Simulation summary

tetragonal C$_2$CuNa (No. 123) by vdW-DF3-opt2 => wavenumber of the lowest-lying optical phonon at the Brillouin zone centre (negative if imaginary) 88.71 1/cm
monoclinic gallium antimonide (No. 12) by DFT (r2SCAN) => average volume per atom 29 Å3/atom
orthorhombic In$_6$PSb$_5$ (No. 21), at p = 1 GPa by r2SCANh => computed energy band gap 0.6 eV
Zr2Nb2CoIrSi4 (C222) by BEEF-vdW => formation energy from the elements -0.5 eV/atom
white tin (tin), -0.5% strain applied along the [001] axis by DFT (PBEsol) (remark: without LO-TO splitting) => highest optical phonon frequency at Γ 131 1/cm; vs experiment: unstrained Sn (beta-Sn, body-centred tetragonal, I41/amd): highest zone-centre phonon 125.1 cm⁻¹ (300 K, Raman scattering)
cubic ordered NiGa$_{0.5}$Al$_{0.5}$ (No. 225) by DFT (LDA) (remark: without LO-TO splitting) => highest optical phonon frequency at Γ 318 1/cm
L-FMg$_2$N, ε$_{biax}$ = +2% in the (110) plane, all other strains zero by DFT (PBEsol) => strain energy per atom 6.509 meV atom⁻¹, mean in-plane stress σ$_∥$ (positive = tensile) 4.982 GPa
Ag (Fm-3m), +2% uniaxial strain along [110] by hybrid DFT (HSE06) => density of states within about 0.2 eV of the Fermi energy 0.234 states/eV per atom, mean carrier speed at the Fermi energy 16.19 10⁵ m/s